First-principles data

IrMn3RhSe8 [Cm, No. 8], at a pressure of 4 GPa by CHGNet 0.3.0 (machine-learned potential) (remark: not the ground state) => mean atomic volume 18 Å³/atom
Al2Bi3Lu3N [Fmm2, No. 42] by GGA-PBEsol => mean atomic volume 25 Å³/atom
ε-Bi2O3 [Pccn] by GGA-PBEsol => mean atomic volume 17 Å³/atom; vs lab value: volume 17.62 Å³/atom (293 K, diffraction)
As4Ga4PSb [R3m, No. 160] by GGA-PBEsol => mean atomic volume 24 Å³/atom
MnPd2Au [Fm-3m] by MACE-MPA-0 (machine-learned potential) => mean atomic volume 16 Å³/atom
orthorhombic CaO3Zr [Pnma, No. 62], uniaxial strain ε = +1.6% along [010] by WC => mean atomic volume 13 Å³/atom; vs lab value: unstrained CaO3Zr (Pnma): volume 12.87 Å³/atom (diffraction)
Hf3S8Zr [P2/m, No. 10] by PET-OMat-S+D3(BJ) (machine-learned potential) => mean atomic volume 22 Å³/atom
Zr2CuAsP [P3m1], at 5 GPa by PET-OMAD-S (machine-learned potential) => mean atomic volume 16 Å³/atom
C3TaTi3 [Cmcm, No. 63], +0.8% biaxial strain parallel to (010) by PET-MAD-S 1.6 (machine-learned potential) => mean atomic volume 12 Å³/atom
CsTiS2 [R3m] by rVV10 => mean atomic volume 24 Å³/atom
HfLaNO2 [Pmma, No. 51], at a pressure of 7.5 GPa by GGA-PBEsol => mean atomic volume 13 Å³/atom
AlGa3SSe3 [P3m1, No. 156], +0.75% biaxial strain parallel to (0001) by HSE06+D3 => mean atomic volume 25 Å³/atom
Au2GaGe2 [Cmc21, No. 36] by SevenNet-l3i5 (machine-learned potential) => mean atomic volume 21 Å³/atom
CaCl6Li2Pb [R3, No. 146], uniaxial strain ε = +3% along [0001] by HSE => mean atomic volume 25 Å³/atom
Ba2HfMoO6 [Fm-3m, No. 225] by r²SCAN => mean atomic volume 14 Å³/atom
CoNiPt10 [P2/m, No. 10] by GGA-PBEsol (remark: not the ground state) => mean atomic volume 15 Å³/atom
Nb3Se6W [R3, No. 146] by r²SCAN => mean atomic volume 21 Å³/atom
Cu4Pd5 [I4/mmm, No. 139], -1% biaxial strain parallel to (100) by GGA-PBEsol => mean atomic volume 13 Å³/atom
Ti3Mo5 [P4/mmm], +1.2% biaxial strain in the (110) plane by EAM (force field) => mean atomic volume 16 Å³/atom
AlRu9 [P-6m2, No. 187] by PET-OMat-S (machine-learned potential) => mean atomic volume 14 Å³/atom
Ag8CaSr3 [C2, No. 5], at a pressure of 0.5 GPa by PET-OMat-S (machine-learned potential) => mean atomic volume 25 Å³/atom
O4Rb3Tc [I-42m, No. 121], uniaxial strain ε = +2% along [100] by MACE-MPA-0 (machine-learned potential) => mean atomic volume 22 Å³/atom
AgCl6CsRu [P312, No. 149] by MACE-MPA-0 (machine-learned potential) => mean atomic volume 35 Å³/atom
Ga5Sn3 [P4/mmm, No. 123] by HSE (remark: doubtful: it relaxed to a cell whose proportions differ from the given one's by over 8%) => mean atomic volume 22 Å³/atom